Computed values

At the r2SCAN meta-GGA level, Ti4BBi2 [I4/mcm] shows a nearest neighbours (Ti–B) of 2.38 Å and a nearest neighbours (Ti–Bi) of 2.88 Å.
According to r²SCAN+U, LiNi2P3O10 [P21/m, monoclinic] has an elastic constant (C11) of 181 GPa, an elastic constant (C12) of 81.1 GPa, an elastic constant (C13) of 83.7 GPa, an elastic constant (C22) of 180 GPa, an elastic constant (C23) of 60.0 GPa and an elastic constant (C33) of 293 GPa.
At the r²SCAN+rVV10 level, gallium tin bromide (GaSnBr3) [R3c, rhombohedral] shows a mean Bader charge (Ga) of 0.68 e, a mean Bader charge (Sn) of 1.18 e and a mean Bader charge (Br) of -0.62 e.
At the r2SCAN meta-GGA level, Zr4IrAl [I422] shows a plasma frequency of 2.78 eV, a rms Fermi velocity of 2.79 ×10⁵ m/s, a resistivity times mean free path of 19.2 ×10⁻¹⁶ Ω m², a lowest plasma frequency of 1.70 eV, a highest plasma frequency of 4.17 eV and a resistivity times mean free path along best axis of 9.21 ×10⁻¹⁶ Ω m².
According to r2SCAN meta-GGA, protactinium(IV) fluoride (PaF4) [P-421c, tetragonal] has an electron mass (in the ab plane) of 24 m_e and an electron mass (along c) of 7.3 m_e.
According to r2SCAN meta-GGA, Sr2Cu3Si2 [C2/m] has an interband ε2 (0.5 eV) of 40, an interband ε2 (0.75 eV) of 24, an interband ε2 (1 eV) of 21, an interband ε2 (1.25 eV) of 20, an interband ε2 (1.5 eV) of 19 and an interband ε2 (2 eV) of 13.
At the r2SCAN meta-GGA level, CsY(SeO4)2 [P-3, trigonal] shows a r2SCAN gap without the coupling of 5.01 eV.
At the r2SCAN meta-GGA level, intermetallic Ta5Mn4Fe [P4/mmm, tetragonal] shows a site moments (Fe) of 1.41 μB.
At the r²SCAN+rVV10 level, Cs2SnSb2S6 [P-3, trigonal] shows a band centre from the valence band top (filled shells, Sb 5s) of -8.20 eV, an electrons per atom (filled shells, Sb 5p) of 2.6, an electrons per atom (filled shells, S 3p) of 4.7 and a band centre from the valence band top (filled shells, S 3p) of -1.92 eV.
At the r2SCAN meta-GGA level, calcium palladium antimonide (Ca2Pd6Sb) [C2/m, monoclinic] shows a shear modulus of 29.6 GPa, a Young's modulus of 81.4 GPa, a Poisson ratio of 0.37, a density of 8.14 g/cm³, a hydrostatic bulk modulus of 107 GPa and a universal anisotropy index of 0.77.
According to r2SCAN meta-GGA, intermetallic Ba8Sr3 [C2/m, monoclinic] has a resistivity times mean free path along worst axis of 142 ×10⁻¹⁶ Ω m².
At the HSE06 hybrid DFT level, ordered PbTe0.5Se0.5 [R-3m, rhombohedral] shows a calculated least direct gap of 0.94 eV, a calculated band gap with spin-orbit coupling of 0.20 eV and a calculated least direct gap with spin-orbit coupling of 0.22 eV. In experiments on PbTe0.5Se0.5 (alloy, Fm-3m), the band gap is 0.3 eV (300 K, optical gap).
At the r²SCAN+rVV10 level, MgPu2Br6 [C2/m] shows an energy above hull of 55 meV/atom, a cohesive energy of 3.75 eV/atom, a density of 6.00 g/cm³ and a formation energy with spin-orbit coupling of -1.689 eV/atom.
At the r2SCAN meta-GGA level, chromium titanium selenide (CrTi4Se8) [C2/m, monoclinic] shows a mean Bader charge (Cr) of 1.15 e, a mean Bader charge (Ti) of 1.66 e and a mean Bader charge (Se) of -0.97 e.
At the r²SCAN+U level, La2Ti3VO10 [C222] shows a states at the Fermi level of 0.074 per eV per atom.
At the r²SCAN+rVV10 level, RbLiSnCl4 [P21/m] shows a formation energy of -1.76 eV/atom.